Simulation summary

r2SCAN run on BaIrB (space group Cmce) finished: atomic volume = 21.6 Å3/atom
r2SCAN run on Cs₂CaRuH₆ (space group No. 164) finished: atomic volume = 20.7 Å3/atom
r2SCAN run on NbPd₁₂Cu₆ (space group No. 148) finished: atomic volume = 14.1 Å3/atom
r2SCAN run on LaCoAl4 (space group Cmcm) finished: atomic volume = 18.4 Å3/atom [experiment: LaCoAl4 (Pmma): volume = 18.40 Å³/atom (diffraction)]
r2SCAN run on Cr₂PdPt₆ (space group No. 12) finished: atomic volume = 14.8 Å3/atom
r²SCAN+rVV10 run on Ca₂Y₄Sb₃N₂ (space group No. 139) finished: atomic volume = 24.8 Å3/atom
r2SCAN run on SrPt₂In₄ (space group No. 62) finished: atomic volume = 22.3 Å3/atom
r2SCAN run on Tb₃Zn₁₁ (space group No. 71) finished: atomic volume = 17.4 Å3/atom
r2SCAN run on Ra2Sc2O5 (space group Pbam) finished: atomic volume = 16.4 Å3/atom
r2SCAN run on CrPd6Te (space group P4/mmm) finished: atomic volume = 15.7 Å3/atom
r2SCAN run on HgCr₂Se₃S (space group No. 44) finished: atomic volume = 21.8 Å3/atom
r2SCAN run on Mg2Pd4Pt2B (space group I4/mmm) finished: atomic volume = 14.6 Å3/atom